Calculated properties

When La6TlIn3 in Pmm2 is calculated with PBEsol, the bulk modulus is 46 GPa.

We ran PBEsol on Co1 Sn3 Y2 in Cm and found that its density of states within about 0.2 eV of the Fermi level is 0.603 states/eV per atom, its shear modulus (Hill average) is 35.91 GPa, its Young's modulus (Hill average) is 93.99 GPa, its Drude plasma energy (mean over directions) is 2.671 eV, its resistivity times mean free path, ρλ (mean over directions) is 24.16 10⁻¹⁶ Ω m² and its Poisson's ratio (Hill average) is 0.309.

When Cu2 Hf1 Mg1 Te4 in I-42m is calculated with r2SCAN (remark: without LO-TO splitting), the highest zone-center phonon is 245 cm-1.

We ran PBEsol on Cl3 Na1 Sn1 in R3c and found that its hole mass (harmonic mean over directions) is 0.961 m_e, its shear modulus (Hill average) is 4.19 GPa, its Young's modulus (Hill average) is 11.47 GPa, its elastic constant C11 is 21.54 GPa, its elastic constant C12 is 15.38 GPa and its elastic constant C13 is 10.70 GPa.

We ran PBEsol+SOC on Cu1 Li2 Ni5 in I4/mmm and found that its calculated band gap is 0.00 eV.

We ran r2SCAN on Br4 In1 Rb1 Tl2 in P2/m and found that its volume is 38.1 Å³/atom.

When Al6 As1 In1 P6 in R3m is calculated with revPBE0, the elastic Debye temperature is 476.7 K.

When Ca2 O8 Sn3 in C2/m (-2% uniaxial strain along [010]) is calculated with r2SCAN, the lowest optical phonon at the zone centre (negative if imaginary) is 120.2 cm⁻¹, the mean electronic relative permittivity is 3.430 and the long-wavelength refractive index (mean over directions) is 1.852.

When Al4 Mo1 Nb1 Ti2 in Pmmm is calculated with PBEsol, the density of states within about 0.2 eV of the Fermi level is 0.558 states/eV per atom.

We ran HSE06 on Al3 Mn1 Rh2 in P4/mmm (+3% biaxial strain in the (110) plane) (remark: doubtful: the cells may be in different spin or electronic states, so their differences needn't come from the stated change; without LO-TO splitting) and found that its highest zone-center phonon is 381 cm-1.

When Au1 C2 K1 in P4<sub>2</sub>/mmc is calculated with LDA (remark: doubtful: it relaxed to a cell whose proportions differ from the given one's by over 8%), the calculated smallest direct gap is 1.732 eV.

When Pd1 Pt1 Sn6 Sr2 in Amm2 is calculated with PBEsol (remark: without LO-TO splitting), the highest zone-center phonon is 202 cm-1.

We ran HSE06+BSE on LiGaO2 in I-42d and found that its refractive index at 589 nm with excitons is 1.896. When LiGaO2 (Pna21) is measured, the refractive index is 1.707 (single crystal, at 1600 nm, least principal value).

We ran PBEsol+DMFT on ZrTiZnGa in I-4m2 and found that its calculated band gap is 0.00 eV.

When B2 Hf1 Ru2 in I4/mmm (at 4 GPa) is calculated with r²SCAN+SOC, the volume is 11.8 Å³/atom.

We ran PET-MAD-S 1.6 (machine-learned potential) on Cd2 Hg1 S4 Zn1 in P-4m2 and found that its shear modulus (Hill average) is 19.07 GPa, its Young's modulus (Hill average) is 51.88 GPa, its elastic constant C11 is 90.99 GPa, its elastic constant C12 is 37.03 GPa, its elastic constant C13 is 55.32 GPa and its elastic constant C33 is 81.16 GPa.

When Ge1 S4 Sc2 in R-3m is calculated with rVV10, the formation energy is -0.88 eV/atom.

We ran PBEsol on Cd1 Ge2 P4 Pb1 in I-4 and found that its formation energy is 0.08 eV/atom.

When C1 Ge3 in R-3m is calculated with PET-OMat-S (machine-learned potential), the shear modulus (Hill average) is 44.28 GPa, the Young's modulus (Hill average) is 109.4 GPa, the elastic constant C11 is 114.9 GPa, the elastic constant C12 is 24.64 GPa, the elastic constant C13 is 46.08 GPa and the elastic constant C33 is 180.3 GPa.

When Rh5 Ru1 in Cmmm is calculated with MACE-MPA-0 (machine-learned potential) (remark: without LO-TO splitting), the highest zone-center phonon is 197 cm-1.

We ran HSE06 on Ba2 Bi1 La1 O6 in C2/m and found that its calculated smallest direct gap is 3.713 eV. Measurements on Ba2 Bi1 La1 O6 (C2/m) find an optical gap of 1.77 eV (monoclinic double perovskite, powder, diffuse reflectance).

We ran r2SCAN on Ge1 O4 Zn2 in Imma and found that its volume is 10.4 Å³/atom. Experimentally, Ge1 O4 Zn2 (R-3) has a volume of 13.41 Å³/atom (diffraction).

We ran SCAN+rVV10 on Cd5 Mg2 Te7 in R3m and found that its hole mass (harmonic mean over directions) is 0.271 m_e.

We ran PBEsol on antifluorite Na<sub>2</sub>Te and found that its mean lattice thermal conductivity at 300 K is 3.404 W/(m K) and its mean lattice thermal conductivity at 300 K with a single isotope of each element is 3.435 W/(m K).

When C1 N2 Ta2 Zr1 in I4mm is calculated with r2SCAN, the density is 12.04 g/cm³, the mean distance to the nearest neighbour is 2.189 Å, the lattice constant a is 3.155 Å, the lattice constant c is 13.66 Å and the mean distance from the Ta site to its 6 nearest neighbours is 2.252 Å.

When KPSSe2 in Immm is calculated with r2SCAN, the volume is 29.2 Å³/atom.

When NbAgCoNi3 in R3m is calculated with PBEsol, the longitudinal speed of sound in a polycrystal is 6.119 km/s, the transverse speed of sound in a polycrystal is 3.297 km/s and the elastic Debye temperature is 475.8 K.

We ran HSE06+D3(BJ) on I4Br3F in Imm2 and found that its bulk modulus is 11 GPa.

When zinc-blende MgSe in F-43m (+1.5% biaxial strain in the (001) plane) is calculated with HSE06+BSE, the refractive index at 589 nm with excitons is 2.458. In experiments on unstrained MgSe (rock salt, Fm-3m), the refractive index is 2.44 (at 589 nm).

We ran SCAN on P2 Sn1 Zn1 in P-4m2 (+1.6% biaxial strain in the (001) plane, other dimensions held) and found that its energy relative to the unstrained cell is 5.994 meV/atom and its mean in-plane stress, positive in tension is 2.754 GPa.

We ran r²SCAN+D3(BJ)-ATM on Mo2 N4 Ta1 W1 in Pmm2 and found that its volume is 10.2 Å³/atom.

When Cd4 S2 Se3 Zn1 in R3m is calculated with PBEsol (remark: without LO-TO splitting), the highest zone-center phonon is 291 cm-1.